Calculated properties

We ran r2SCAN+U on NiMnIn2O6 [P21/c] and found that its Ni magnetic moment is 1.66 μ_B and its Mn magnetic moment is 2.73 μ_B. In the lab, it shows an ordered moment of 2.17 μB (for Ni, 1.5 K, neutron powder diffraction) and an ordered moment of 3 μB (for Mn, 1.5 K, neutron powder diffraction).
When KZn2PuCl8 [R-3] is calculated with r2SCAN+rVV10, the Pu magnetic moment is 4.72 μ_B.
When NaInTaCl6 [P-31c] is calculated with r2SCAN+rVV10, the Ta magnetic moment is 0.55 μ_B.
When NiSnTaO6 [P42nm] is calculated with r2SCAN+U, the Ni magnetic moment is 1.14 μ_B.
When ScZrFe10 [Pmmm] is calculated with DFT (r2SCAN), the Sc magnetic moment is -0.51 μ_B and the Zr magnetic moment is -0.67 μ_B.
When Cu2Cr3HfSe8 [R-3m] is calculated with DFT (r2SCAN), the Cu magnetic moment is -0.10 μ_B and the Cr magnetic moment is 2.91 μ_B.
When CoVI6 [C2/m] is calculated with r2SCAN+U+rVV10, the Co magnetic moment is 2.56 μ_B and the V magnetic moment is 1.97 μ_B.
We ran DFT (r2SCAN) on NaCu2HgF8 [I422] and found that its Cu magnetic moment is 0.40 μ_B.